At the LDA+U level, rhombohedral H6NiPb (R-3m, no. 166) shows a calculated Eg^dir of 2.076 eV.

According to PBEsol+U, orthorhombic F5GaZn (Immm, no. 71) has a calculated Eg^dir of 4.222 eV.

At the hybrid DFT (HSE06) level, Pb3Zn3Se4Te2 (P3m1) shows a calculated Eg^dir of 1.380 eV.

According to SOGGA, Ag2GeS3 (Cmc21) (-3.6% uniaxial strain along [010], other dimensions held) has a calculated Eg^dir of 0.699 eV. In the lab, unstrained Ag2GeS3 (Cmc21) shows a smallest direct gap of 2.13 eV (powder, UV-vis diffuse reflectance).